| compound | symmetry | case | theory | result | measured |
|---|---|---|---|---|---|
| Al2AsSb | R3m | - | PBE | lattice constant a 4.227 Å; lattice constant c 20.75 Å; density 3.890 g/cm³; mean distance to the nearest neighbour 2.541 Å; shortest distance between two atoms 2.489 Å | - |
| orthorhombic TiSi | Cmmm, no. 65 | - | PBEsol | lattice constant a 3.635 Å; lattice constant b 4.110 Å; lattice constant c 3.789 Å | - |
| hexagonal close-packed Pt | - | Ru at a substitutional site (RuPt), site fraction 1/36 | PBEsol | lattice constant a 2.727 Å; lattice constant c 4.680 Å; mean distance from the doped site to its 12 nearest neighbours 2.746 Å; change in volume per atom -0.362 % | - |
| monoclinic ordered In0.4Ga0.2Al0.4As | Cm, no. 8 | substitutional Pb on the In site (PbIn) (site 2 of 2), site fraction 1/6 | PBEsol | lattice constant a 7.178 Å; lattice constant b 4.137 Å; lattice constant c 17.17 Å; mean distance from the doped site to its 4 nearest neighbours 2.735 Å; change in volume per atom 1.589 % | - |
| monoclinic Sb2SeTe2 | Pm, no. 6 | - | PBE+D3(BJ) | lattice constant a 7.259 Å; lattice constant b 4.189 Å; lattice constant c 10.08 Å; density 6.444 g/cm³; mean distance to the nearest neighbour 2.945 Å; β of the conventional cell 103.9 ° | - |
| tetragonal MnIn2O4 | I41/amd, no. 141 | substitutional N on the O site (NO), site fraction 1/16 | r2SCAN | lattice constant a 6.371 Å; lattice constant c 9.006 Å; mean distance from the doped site to its 4 nearest neighbours 2.123 Å; change in volume per atom -0.755 % | - |
| cubic SrTiO3 | - | substitutional K on the Sr site (KSr), site fraction 1/7 | PBE | lattice constant a 3.944 Å; mean distance from the doped site to its 12 nearest neighbours 2.840 Å; change in volume per atom 0.219 % | - |
| hexagonal NbWS2Se2 | P-6m2, no. 187 | substitutional P on the S site (PS), 12.5% P-doped | PBE+D3(BJ) | lattice constant a 3.282 Å; lattice constant c 12.26 Å; mean distance from the doped site to its 3 nearest neighbours 2.447 Å; change in volume per atom -0.694 % | - |
| monoclinic ordered Sb2Te2.5Se0.5 | Pm, no. 6 | - | PBE+D3(BJ) | lattice constant a 7.335 Å; lattice constant b 4.236 Å; lattice constant c 10.14 Å; β of the conventional cell 103.9 ° | - |
| TiPdZn2 | P4/mmm | In substituting for Zn, 12.5% In | PBEsol | lattice constant a 3.042 Å; lattice constant c 6.411 Å; mean distance from the doped site to its 13 nearest neighbours 2.868 Å; change in volume per atom 3.044 % | - |
| Sc2Ni2SnTe | R3m | - | PBEsol | lattice constant a 4.281 Å; lattice constant c 20.96 Å; density 6.792 g/cm³; mean distance to the nearest neighbour 2.583 Å; shortest distance between two atoms 2.536 Å | - |
| NdO | Fm-3m | - | PBE | lattice constant a 5.035 Å; density 8.340 g/cm³; mean distance to the nearest neighbour 2.517 Å; shortest distance between two atoms 2.517 Å | a = 4.994 Å (rock salt, phase prepared at high pressure) |
| tetragonal Y2O2Se | I4/mmm, no. 139 | - | PBEsol | lattice constant a 3.789 Å; lattice constant c 11.95 Å; density 5.589 g/cm³; mean distance to the nearest neighbour 2.414 Å; mean distance from Se to its 22 nearest neighbours 3.536 Å | - |
| cubic ordered Zr0.75Ti0.25N | Pm-3m, no. 221 | substitutional Mo on the Ti site (MoTi), site fraction 1/4 | PBE | lattice constant a 4.527 Å; mean distance from the doped site to its 6 nearest neighbours 2.337 Å; change in volume per atom 0.026 % | - |
| 3C-AlN | - | - | PBEsol | lattice constant a 4.378 Å | a = 4.38 Å (zincblende, metastable polytype) |
| trigonal Se | P3121, no. 152 | As at a substitutional site (AsSe), site fraction 1/27 | PBE+D3(BJ) | lattice constant a 4.104 Å; lattice constant c 5.140 Å; mean distance from the doped site to its 2 nearest neighbours 2.498 Å; change in volume per atom -1.553 % | - |
| tetragonal HfZr2N3 | I4/mmm, no. 139 | - | PBE | lattice constant a 3.235 Å; lattice constant c 13.74 Å; density 9.308 g/cm³; mean distance to the nearest neighbour 2.260 Å; shortest distance between two atoms 2.232 Å | - |
| rhombohedral ordered Cd0.5Zn0.5Te | R3m, no. 160 | - | PBE | lattice constant a 4.518 Å; lattice constant c 22.27 Å | - |
| La6In2CO | P4/mmm | Cl substituting for O, 1 in 4 | PBE | lattice constant a 5.215 Å; lattice constant c 10.46 Å; mean distance from the doped site to its 6 nearest neighbours 2.806 Å; change in volume per atom 2.840 % | - |
| SnGe3 | P1 | - | r2SCAN | lattice constant a 4.172 Å; lattice constant b 7.245 Å; lattice constant c 11.10 Å | - |
| rhombohedral ScIn2GaO6 | R3, no. 146 | substitutional Ge on the Ga site (GeGa), site fraction 1/4 | PBE | lattice constant a 5.398 Å; lattice constant c 14.47 Å; mean distance from the doped site to its 6 nearest neighbours 1.981 Å; change in volume per atom 0.793 % | - |
| galena (PbS) | Fm-3m | Se substituting for S, 1 in 16 | r2SCAN | lattice constant a 5.988 Å; mean distance from the doped site to its 6 nearest neighbours 3.039 Å; change in volume per atom 0.659 % | - |
| CdHg2Te3 | P3m1 | - | PBEsol | lattice constant a 4.614 Å; lattice constant c 11.28 Å | - |
| CsCl-type HfRu | - | - | PBE | lattice constant a 3.241 Å; density 13.63 g/cm³; mean distance to the nearest neighbour 2.807 Å; shortest distance between two atoms 2.807 Å | a = 3.233 Å (diffraction) |
| Ge3Si3N8 | Pm | - | PBEsol | lattice constant a 7.822 Å; lattice constant b 2.994 Å; lattice constant c 7.828 Å; density 4.315 g/cm³; mean distance to the nearest neighbour 1.763 Å; β of the conventional cell 119.6 ° | - |
| geikielite (MgTiO3) | R-3, no. 148 | substitutional Sb on the Mg site (SbMg), site fraction 1/8 | PBE | lattice constant a 5.147 Å; lattice constant c 14.16 Å; mean distance from the doped site to its 6 nearest neighbours 2.247 Å; change in volume per atom 2.919 % | - |
| rhombohedral GeSb2Se2Te2 | R-3m, no. 166 | - | r2SCAN | lattice constant a 4.153 Å; lattice constant c 38.35 Å; density 6.340 g/cm³; mean distance to the nearest neighbour 2.906 Å; shortest distance between two atoms 2.813 Å | - |
| FeNbS4 | P-6m2 | - | rVV10 | lattice constant a 3.303 Å; lattice constant c 11.72 Å | - |
| tetragonal ZnZr2 | I4/mmm, no. 139 | - | LDA | lattice constant a 3.020 Å; lattice constant c 12.42 Å | a = 3.3, c = 11.26 Å (MoSi2 type) |
| defect chalcopyrite CdGa2S4 | I-4 | Zn substituting for Ga (site 2 of 2), 1 in 10 | PBE | lattice constant a 5.642 Å; lattice constant c 10.43 Å; mean distance from the doped site to its 4 nearest neighbours 2.348 Å; change in volume per atom -0.050 % | - |
| monoclinic ordered Sc0.25Al0.75N | Pm, no. 6 | - | PBEsol | lattice constant a 5.031 Å; lattice constant b 3.206 Å; lattice constant c 5.614 Å; β of the conventional cell 90.30 ° | - |
| rhombohedral Be3Cd2Zn2Te7 | R3m, no. 160 | substitutional As on the Te site (AsTe) (site 1 of 7), 4.76% As-doped | PBEsol | lattice constant a 4.191 Å; lattice constant c 73.59 Å; mean distance from the doped site to its 4 nearest neighbours 2.350 Å; change in volume per atom -1.488 % | - |